According to DFT-r2SCAN, orthorhombic TlGeON in Pca2₁, No. 29 has a band gap Eg neglecting spin-orbit coupling (r2SCAN) of 3.01 eV.
According to DFT-r2SCAN, β-CsBiS₂ has a band gap Eg neglecting spin-orbit coupling (r2SCAN) of 1.96 eV. Experiment gives it a band gap of 1.43 eV (β, CsSbS2 type).
At the DFT-r2SCAN level, monoclinic SbS₂ in C2/m, No. 12 shows a band gap Eg neglecting spin-orbit coupling (r2SCAN) of 0.94 eV.
According to DFT-r2SCAN, RbLi6BiO6 in R-3m has a band gap Eg neglecting spin-orbit coupling (r2SCAN) of 2.31 eV.
At the DFT-r2SCAN level, monoclinic CdH₂Se₂O₈ in P2₁/c, No. 14 shows a band gap Eg neglecting spin-orbit coupling (r2SCAN) of 3.63 eV.
According to DFT-r2SCAN, filled skutterudite ThRu₄P₁₂ has a band gap Eg neglecting spin-orbit coupling (r2SCAN) of 0.22 eV.
At the DFT-r2SCAN level, triclinic C₇H₁₀BrNO₄S in P1̄, No. 2 shows a band gap Eg neglecting spin-orbit coupling (r2SCAN) of 4.19 eV.
According to DFT-r2SCAN, monoclinic La₂MgPtO₆ in P2₁/c, No. 14 has a band gap Eg neglecting spin-orbit coupling (r2SCAN) of 2.60 eV.
At the DFT-r2SCAN level, monoclinic HgCdCl₄ in C2/m, No. 12 shows a band gap Eg neglecting spin-orbit coupling (r2SCAN) of 2.83 eV.
According to DFT-r2SCAN, P4O7S in P-1 has a band gap Eg neglecting spin-orbit coupling (r2SCAN) of 4.32 eV.
At the DFT-r2SCAN level, monoclinic Na₂Co(AsO₄)(CO₃) in P2₁/m, No. 11 shows a band gap Eg neglecting spin-orbit coupling (r2SCAN) of 1.74 eV.
According to DFT-r2SCAN, Ca3SiO in Pnma has a band gap Eg neglecting spin-orbit coupling (r2SCAN) of 0.33 eV. Experimentally, it has a band gap of 0.87 eV (powder, diffuse reflectance).
At the DFT-r2SCAN level, C4H14F5InN2 in Ibam shows a band gap Eg neglecting spin-orbit coupling (r2SCAN) of 6.31 eV.
According to DFT-r2SCAN, monoclinic C₅H₅CdIN₆O in P2₁/c, No. 14 has a band gap Eg neglecting spin-orbit coupling (r2SCAN) of 2.56 eV.
According to DFT-r2SCAN, rhombohedral Cs₂TlSbF₆ in R3, No. 146 has a band gap Eg neglecting spin-orbit coupling (r2SCAN) of 4.24 eV.
According to DFT-r2SCAN, SrHClF2 in P21/m has a band gap Eg neglecting spin-orbit coupling (r2SCAN) of 6.29 eV.
At the DFT-r2SCAN level, trigonal Mg₂SeS in P3m1, No. 156 shows a band gap Eg neglecting spin-orbit coupling (r2SCAN) of 3.54 eV.
According to DFT-r2SCAN, monoclinic ThCN in C2/m, No. 12 has a band gap Eg neglecting spin-orbit coupling (r2SCAN) of 1.64 eV.
At the DFT-r2SCAN level, triclinic Ca₄GeN₄ in P1̄, No. 2 shows a band gap Eg neglecting spin-orbit coupling (r2SCAN) of 1.95 eV.
At the DFT-r2SCAN level, orthorhombic LiAgMgF₄ in Imma, No. 74 shows a band gap Eg neglecting spin-orbit coupling (r2SCAN) of 2.78 eV.
According to DFT-r2SCAN, triclinic C₁₄H₉LaN₂O₁₀ in P1̄, No. 2 has a band gap Eg neglecting spin-orbit coupling (r2SCAN) of 2.69 eV.
At the DFT-r2SCAN level, RbLiAl2Cl8 in R-3 shows a band gap Eg neglecting spin-orbit coupling (r2SCAN) of 6.36 eV.
According to DFT-r2SCAN, orthorhombic Be₂ZnH₆ in Ibam, No. 72 has a band gap Eg neglecting spin-orbit coupling (r2SCAN) of 5.17 eV.
According to DFT-r2SCAN, JBW-type SiO₂ has a band gap Eg neglecting spin-orbit coupling (r2SCAN) of 6.17 eV. Experimentally, SiO2 (phase not stated) has a band gap of 9.0 eV (indirect).
At the DFT-r2SCAN level, trigonal TlAgThCl₆ in P3̄1c, No. 163 shows a band gap Eg neglecting spin-orbit coupling (r2SCAN) of 3.69 eV.
According to DFT-r2SCAN, orthorhombic NaPtRhO₄ in Imma, No. 74 has a band gap Eg neglecting spin-orbit coupling (r2SCAN) of 1.46 eV.
At the DFT-r2SCAN level, Cd2Ge2AsP3 in C2 shows a band gap Eg neglecting spin-orbit coupling (r2SCAN) of 0.95 eV.
According to DFT-r2SCAN, monoclinic K₂SrVB₅O₁₂ in P2₁, No. 4 has a band gap Eg neglecting spin-orbit coupling (r2SCAN) of 4.39 eV.
According to DFT-r2SCAN, K2NaIrF6 in Fm-3m has a band gap Eg neglecting spin-orbit coupling (r2SCAN) of 2.99 eV.
At the DFT-r2SCAN level, orthorhombic MgGaBO₄ in Cmcm, No. 63 shows a band gap Eg neglecting spin-orbit coupling (r2SCAN) of 3.67 eV.
At the DFT-r2SCAN level, SrBi3O4I3 in I4mm shows a band gap Eg neglecting spin-orbit coupling (r2SCAN) of 0.33 eV.
At the DFT-r2SCAN level, triclinic C₂₀H₁₄ClNO₄ in P1̄, No. 2 shows a band gap Eg neglecting spin-orbit coupling (r2SCAN) of 2.71 eV.